compound; symmetry; functional; remark; phonon-limited resistivity at 300 K [μΩ cm]; observed
LuSc2N; R-3m; r2SCAN; doubtful; 197; -
ZrTiMoPd; F-43m; r2SCAN; -; 12; -
LaRuRh2B; P4/mmm; PBEsol; -; 19; -
TiP-type ZrAs; -; r2SCAN; -; 37; resistivity = 393 μΩ cm (powder, 300 K, four-lead)